Simulation summary

Compound, Space group, System, Theory, Remark, Result, lab value
In3Ga2P2As3, R3m, -, HSE06, -, computed smallest direct gap 0.677 eV; hole mass (harmonic mean over directions) 0.129 m_e, -
ordered SrTe₀.₂₅Se₀.₇₅, R3̄m, on the lattice of Ba4TeSe3, RS-DDH, -, computed smallest direct gap 3.122 eV, -
chalcopyrite ZnSnAs2, I-42d, -, PBE0, -, computed smallest direct gap 1.241 eV, "band gap 0.7 eV (polycrystal, thermal gap from Arrhenius slope of high-temperature conductivity)"
Sr₂AgAuO₄, C2/m, +1% biaxial strain in the (100) plane, r²SCAN+rVV10, -, computed smallest direct gap 1.322 eV, -
chalcopyrite CuGaSe₂, -, -, LDA, doubtful: the gap is so narrow that the bands may be crossed or inverted, computed smallest direct gap 0.086 eV, band gap 1.72 eV (chalcopyrite)
rhombohedral KNbO3, R3m, +0.75% uniaxial strain along [1-100], HSEsol, "doubtful: the cells may differ in a second way, such as a distortion that only some of them made, so their differences needn't come from the stated change", computed smallest direct gap 4.557 eV, -
AgCdInSe₃, Cm, -, HSE06, -, computed smallest direct gap 0.752 eV, -
IrAlS, Pmn2₁, on the lattice of IrGaS, PBEsol, -, computed smallest direct gap 0.901 eV, -
KGaSnS₄, I4̄, -1.5% biaxial strain in the (001) plane, HSE06, -, computed smallest direct gap 3.632 eV, "unstrained KGaSnS4 (cubic, Pa-3): band gap 2.1 eV"
Al₂B₄N₃P₃, C222, -1.5% uniaxial strain along [100], HSE06, -, computed smallest direct gap 1.346 eV, -
NOClF4, I4cm, -, HSE06+D3, -, computed smallest direct gap 3.650 eV, -
CaBiO₂I, I4mm, -, mBJ, -, computed smallest direct gap 3.117 eV, -
KNaTa₂O₆, Fm3̄m, -1.5% biaxial strain in the (001) plane, LDA, -, computed smallest direct gap 2.150 eV, -
Cu₂InGaS₄, I4̄, +1.5% uniaxial strain along [110], r²SCAN, -, computed smallest direct gap 0.761 eV, -
zinc-blende CdSe, -, -3% biaxial strain in the (110) plane, r²SCAN, -, computed smallest direct gap 0.963 eV, "unstrained CdSe (sphalerite, F-43m): band gap 1.7 eV (300 K, direct)"
HfTiPtS₆, P3m1, -, HSE12, -, computed smallest direct gap 1.448 eV, -
Ba₃PtO₄, I4/mmm, -1% biaxial strain in the (001) plane, DD-r²SCANH, -, computed smallest direct gap 3.572 eV, -
LaSeCl, Pnma, -, DD-r²SCANH, -, computed smallest direct gap 2.589 eV, -
MgPb2SSe2, Cmc21, on the lattice of MgHg2SSe2, HISS, -, computed smallest direct gap 0.892 eV, -
AgTlS, Pnma, -, r²SCAN, -, computed smallest direct gap 0.654 eV, -
wurtzite BN, -, +2.25% shear strain between [11-20] and [1-100], non-SCC DFTB (tight binding), -, computed smallest direct gap 8.578 eV, "BN (hexagonal (h-BN), P63/mmc): smallest direct gap 6.45 eV (film, doped, 300 K, photocurrent excitation spectroscopy)"
AlSb, -, -1% biaxial strain in the (111) plane, TASK, -, computed smallest direct gap 2.999 eV, "unstrained AlSb (zincblende, F-43m): smallest direct gap 2.3 eV (0 K, at zone centre)"
Rb₂LiYBr₆, Fm3̄m, on the lattice of Rb2LiYCl6, DD-RSH-CAM, -, computed smallest direct gap 6.448 eV, -
CdAlSbSe, R3m, -2.4% biaxial strain in the (0001) plane, PBEsol0, -, computed smallest direct gap 1.652 eV, -
Nb2O2IBr3, P1, -, HISS, -, computed smallest direct gap 2.375 eV, -
Sc₂ZnSnO₆, R3, -, HSE06, -, computed smallest direct gap 4.867 eV, -
tetragonal Cu₂CdGeSe₄, -, -0.8% uniaxial strain along [100], HSE06, -, computed smallest direct gap 0.888 eV, "unstrained Cu2CdGeSe4 (α, stannite type, I-42m): band gap 1.29 eV"
ordered Mg₀.₂₅Cd₀.₇₅Te, I4̄2m, -, HISS+SOC, -, computed smallest direct gap 1.971 eV, -
2H-YCuO2, P63/mmc, +3.6% shear strain between [11-20] and [1-100], HSE06, -, computed smallest direct gap 4.081 eV, -
ordered In₀.₅Al₀.₅N, I4̄2d, -0.5% uniaxial strain along [001], r²SCAN, -, computed smallest direct gap 1.831 eV, "In0.5Al0.5N (alloy, wurtzite, P63mc): optical gap 2.56 eV (film, sputtered on sapphire, degenerate n-type 10^20-10^21 cm-3, Burstein-Moss shifted)"
In₃BP₄, Pmm2, -, HSE06, -, computed smallest direct gap 1.208 eV, -
InGaPAs, R3m, -3% biaxial strain in the (0001) plane, HSE06, -, "computed smallest direct gap 0.863 eV; energy relative to the unstrained cell 21.86 meV/atom; mean in-plane stress, positive in tension -5.010 GPa", -